AgCs2ClF8 (Immm, No. 71) by DFT-r2SCAN → high-frequency dielectric constant ε_∞ 2.58, lowest optical phonon frequency at Γ 36 cm-1, ω_max(Γ) with LO–TO splitting 646 cm-1, lowest IR-active phonon frequency 44 cm-1, static birefringence 1.21
TaBO4 (I41/amd) by DFT-r2SCAN → high-frequency dielectric constant ε_∞ 4.77
La4O5Cl2 (R-3m, No. 166) by DFT-r2SCAN → high-frequency dielectric constant ε_∞ 3.82
barium fluoride (P-62m, No. 189) by DFT-r2SCAN → high-frequency dielectric constant ε_∞ 2.47, lowest optical phonon frequency at Γ 47 cm-1, ω_max(Γ) with LO–TO splitting 366 cm-1, average polar-mode frequency ⟨ω⟩ 128 cm-1 [expt.: BaF2 (Fm-3m): electronic permittivity = 2.18]
Be2ZnF6 (C2, No. 5) by DFT-r2SCAN → high-frequency dielectric constant ε_∞ 1.88, lowest optical phonon frequency at Γ 80 cm-1, ω_max(Γ) with LO–TO splitting 965 cm-1, total width of the hyperbolic bands 319 cm-1
ZnSi2O5 (Cccm, No. 66) by DFT-r2SCAN → high-frequency dielectric constant ε_∞ 2.37, lowest optical phonon frequency at Γ 19 cm-1, ω_max(Γ) with LO–TO splitting 1280 cm-1
ScPO4·2H2O (P21/c, No. 14) by DFT-r2SCAN → high-frequency dielectric constant ε_∞ 2.63, minimum optical vibrational frequency 48 cm-1, ω_max(Γ) with LO–TO splitting 3571 cm-1, largest principal refractive index 1.64, largest principal component of the Born dynamical charge on scandium 4.23 e
Na4Al3Si3O12Cl (P-43n) by DFT-r2SCAN → high-frequency dielectric constant ε_∞ 2.21
α-cristobalite SiO2 (P41212) by DFT-r2SCAN → high-frequency dielectric constant ε_∞ 2.28 [expt.: electronic permittivity = 2.21 (in the basal plane)]
NaBP2O7 (P21/c) by DFT-r2SCAN → high-frequency dielectric constant ε_∞ 2.31
RbCu2VS4 (Ama2) by DFT-r2SCAN → high-frequency dielectric constant ε_∞ 5.66
Tl3SbS3 (R3m) by DFT-r2SCAN → high-frequency dielectric constant ε_∞ 9.13
IrI2Cl (C2/m, No. 12) by DFT-r2SCAN → high-frequency dielectric constant ε_∞ 5.82
Sr4As2O (I4/mmm, No. 139) by DFT-r2SCAN → high-frequency dielectric constant ε_∞ 6.70, lowest optical phonon frequency at Γ 50 cm-1, ω_max(Γ) with LO–TO splitting 395 cm-1, average polar-mode frequency ⟨ω⟩ 60 cm-1
Na3Ac3Se2S4 (P-3m1) by DFT-r2SCAN → high-frequency dielectric constant ε_∞ 4.65, minimum optical vibrational frequency 25 cm-1, ω_max(Γ) with LO–TO splitting 259 cm-1, Na vibrational wavenumber (in phase with its own images) 132 cm-1
ZnO2 (Pa-3) by DFT-r2SCAN → high-frequency dielectric constant ε_∞ 3.79, lowest optical phonon frequency at Γ 132 cm-1, ω_max(Γ) with LO–TO splitting 882 cm-1, average polar-mode frequency ⟨ω⟩ 254 cm-1
ThBeO3 (P21, No. 4) by DFT-r2SCAN → high-frequency dielectric constant ε_∞ 3.98
Ba5Se3Cl4 (R-3m) by DFT-r2SCAN → high-frequency dielectric constant ε_∞ 3.77
Rb2MoSe4 (P21/m) by DFT-r2SCAN → high-frequency dielectric constant ε_∞ 4.83
mercury(II) tellurite (P21, No. 4) by DFT-r2SCAN → high-frequency dielectric constant ε_∞ 5.13
ScAl2O3N (R3m) by DFT-r2SCAN → high-frequency dielectric constant ε_∞ 3.89, minimum optical vibrational frequency 174 cm-1, ω_max(Γ) with LO–TO splitting 852 cm-1, largest principal refractive index 1.99, largest principal component of the Born dynamical charge on scandium 4.14 e
TiPdSr2O6 (C2/m, No. 12) by DFT-r2SCAN → high-frequency dielectric constant ε_∞ 7.77, minimum optical vibrational frequency 46 cm-1, ω_max(Γ) with LO–TO splitting 783 cm-1, largest principal refractive index 2.80, largest principal component of the Born dynamical charge on titanium 8.83 e
ZrV2O7 (Pnnm) by DFT-r2SCAN → high-frequency dielectric constant ε_∞ 3.73, minimum optical vibrational frequency -12 cm-1, ω_max(Γ) with LO–TO splitting 1052 cm-1, largest principal refractive index 1.94, largest principal component of the Born dynamical charge on zirconium 8.14 e
SnBeF4 (P21, No. 4) by DFT-r2SCAN → high-frequency dielectric constant ε_∞ 2.52, lowest optical phonon frequency at Γ 47 cm-1, ω_max(Γ) with LO–TO splitting 925 cm-1
NaAsTe2 (R-3m, No. 166) by DFT-r2SCAN → high-frequency dielectric constant ε_∞ 16.73, lowest optical phonon frequency at Γ 61 cm-1, ω_max(Γ) with LO–TO splitting 193 cm-1
BePbO2 (C2221, No. 20) by DFT-r2SCAN → high-frequency dielectric constant ε_∞ 5.04, lowest optical phonon frequency at Γ 53 cm-1, ω_max(Γ) with LO–TO splitting 1010 cm-1, average polar-mode frequency ⟨ω⟩ 114 cm-1
beryllium molybdate (I-4, No. 82) by DFT-r2SCAN → high-frequency dielectric constant ε_∞ 2.52, lowest optical phonon frequency at Γ 41 cm-1, ω_max(Γ) with LO–TO splitting 1052 cm-1
aluminum vanadate (I41/a, No. 88) by DFT-r2SCAN → high-frequency dielectric constant ε_∞ 3.56, lowest optical phonon frequency at Γ 77 cm-1, ω_max(Γ) with LO–TO splitting 992 cm-1, average polar-mode frequency ⟨ω⟩ 391 cm-1
ZrVO3(PO4) (R-3) by DFT-r2SCAN → high-frequency dielectric constant ε_∞ 3.41, minimum optical vibrational frequency 14 cm-1, ω_max(Γ) with LO–TO splitting 1220 cm-1, largest principal component of the Born dynamical charge on zirconium 7.67 e, largest principal refractive index 1.85
Rb2ZrSe3 (Cmcm) by DFT-r2SCAN → high-frequency dielectric constant ε_∞ 4.58
Al2TeS4 (P42/mnm, No. 136) by DFT-r2SCAN → high-frequency dielectric constant ε_∞ 6.45
stannite HgCu2GeS4 by DFT-r2SCAN → high-frequency dielectric constant ε_∞ 10.54, minimum optical vibrational frequency 44 cm-1, ω_max(Γ) with LO–TO splitting 381 cm-1, Cu vibrational wavenumber (in phase with its own images) 125 cm-1